Simulation summary

crystal & symmetry & system & theory & remark & result & expt. \\
\hline
GdAs2AlO6 & R3 & at 7.5 GPa & DFT (PBEsol) & - & volume per atom 12.0 A^3/atom & - \\
ScMo$_2$Cr & P2/m & +1% biaxial strain in the (100) plane & DFT (PBE) & - & DOS near E$_F$ (about ±0.2 eV) 1.065 states/eV per atom; avg. Fermi velocity v$_F$ 3.512 10⁵ m/s; E$_{strain}$ 2.329 meV/atom; mean in-plane stress σ$_∥$ (positive = tensile) 2.257 GPa & - \\
Eu$_2$Pd$_5$AlSi$_4$ & Pmmm & - & PBE+U & - & net magnetic moment μ 1.18 μ_B/atom & - \\
CdZnSi & P$\bar{6}$m2 & - & PET-MAD-S 1.6 (machine-learned potential) & - & volume per atom 18.8 A^3/atom & - \\
SnSc$_2$Se$_4$ & I$\bar{4}$m2 & - & TPSS & doubtful: the gap is so narrow that the bands may be crossed or inverted & theoretical E$_g$^dir 0.970 eV & - \\
PbBi$_2$SnO$_6$ & R3 & - & DFT (PBEsol) & - & theoretical bandgap energy 2.03 eV & - \\
ordered AlP$_{0.8}$As$_{0.2}$ & I$\bar{4}$ & +2.4% uniaxial strain along [001] & GFN1-xTB (tight binding) & - & volume per atom 21.6 A^3/atom & - \\
Pt$_2$Ni$_2$SiGe$_3$ & Pm & - & MACE-MPA-0 (machine-learned potential) & - & bulk modulus 134 GPa & - \\
B2NP & R3m & +0.8% uniaxial strain along [0001] & rev-vdW-DF2 & - & theoretical E$_g$^dir 1.486 eV & - \\
Sr$_2$CuCrF$_9$ & P2$_1$ & - & PBE+U & - & lattice parameter a 5.786 Å; b 7.477 Å; lattice parameter c 8.595 Å; cell angle beta (conventional cell) 93.70 degrees & - \\
ZrO$_2$ & P3$_1$21 & - & HSE06 hybrid DFT & - & theoretical bandgap energy 6.09 eV & ZrO2 (phase not stated): band gap = 5.8 eV (indirect) \\
V$_2$O$_5$ & I4/mmm & - & DFT (PBEsol) & - & volume per atom 15.2 A^3/atom & V2O5 (Pmmn): volume = 12.91 Å³/atom (diffraction) \\
In2Ga2Al3P7 & I-4m2 & - & r2SCAN meta-GGA & - & m$_h$* (harmonic average over directions) 0.285 m₀ & - \\
PdNi$_3$Si$_8$ & Cmmm & - & DFT (PBE) & - & density 4.946 g/cc; nearest-neighbor distance averaged over all atoms 2.372 Å; lattice parameter a 7.782 Å; b 11.28 Å; lattice parameter c 3.879 Å; average nearest-neighbor distance at the 8-coordinate Pd site 2.475 Å & - \\
PbGe$_2$C & P3m1 & - & r2SCAN+rVV10 & - & volume per atom 19.2 A^3/atom & - \\
ordered Ge$_{0.5}$Si$_{0.5}$O$_2$ & Cmmm & +2% biaxial strain in the (100) plane, other dimensions held & DFT (PBEsol) & - & lowest optical-branch frequency at the BZ center (negative for an imaginary mode) 193.6 cm^-1; average ε$_∞$ 4.049 & - \\
LiCoF4 & P21/c & - & revPBE & - & net magnetic moment μ 0.00 μ_B/atom & - \\
Bi$_2$Te$_3$ & R$\bar{3}$m & -0.75% biaxial strain in the (0001) plane & MS2 & - & theoretical bandgap energy 0.30 eV & unstrained Bi2Te3 (R-3m): band gap = 0.15 eV (0 K) \\
In8P7As & Cm & -2% biaxial strain in the (010) plane & DFT (PBE) & - & volume per atom 26.1 A^3/atom & - \\
SrCaHf$_2$O$_6$ & P4/mmm & - & DFT (PBE) & - & volume per atom 14.0 A^3/atom & - \\
MgGa$_2$O$_4$ & R3m & - & GFN1-xTB (tight binding) & - & volume per atom 10.8 A^3/atom & - \\
tetragonal PbTiO3 & P4mm & - & PBE+U & - & bulk modulus 60 GPa & bulk modulus = 82.4 GPa (tetragonal perovskite, powder, 298 K, Birch-Murnaghan fit, K0' fixed at 4, diamond-anvil X-ray diffraction) \\
IrCo$_3$ & Pm$\bar{3}$m & - & DFT (PBEsol) & - & density 13.55 g/cc; lattice parameter a 3.563 Å; average nearest-neighbor distance at the 12-coordinate Ir site 2.519 Å & - \\
Sb3In2GaSe6Te3 & - & sheet & DFT (PBEsol) & doubtful & E$_{vac}$ − E$_{CBM}$ 4.20 eV & - \\
MnPd2Ni & Pmm2 & - & PET-OMat-S (machine-learned potential) & - & bulk modulus 143 GPa & - \\
CoNi$_3$Ge$_4$ & Pm & -2% uniaxial strain along [001] & DFT (PBEsol) & - & volume per atom 12.9 A^3/atom & - \\
ordered Sn$_{0.875}$Ge$_{0.125}$O & Cm & - & HSE06 hybrid DFT & - & theoretical E$_g$^dir 2.365 eV & - \\
Ir$_4$PtNi$_2$Al & R$\bar{3}$m & - & DFT (PBEsol) & - & volume per atom 13.3 A^3/atom & - \\
SrRuO$_3$ & I4/mcm & +1.5% uniaxial strain along [100] & PET-OMat-S (machine-learned potential) & - & volume per atom 12.5 A^3/atom & unstrained SrRuO3 (Pnma): volume = 12.08 Å³/atom (diffraction) \\
PbCu$_2$ & I4/mmm & - & PET-OMat-S (machine-learned potential) & - & lowest optical-branch frequency at the BZ center (negative for an imaginary mode) 53.39 cm^-1 & - \\
Sc5AlN6 & P31m & - & PET-MAD-S 1.6 (machine-learned potential) & without LO-TO splitting & highest phonon wavenumber at q = 0 (without LO–TO splitting) 659 cm^-1 & - \\
wurtzite AlN & P63mc & - & r2SCAN meta-GGA & - & electron effective mass m* 0.31 m₀ & - \\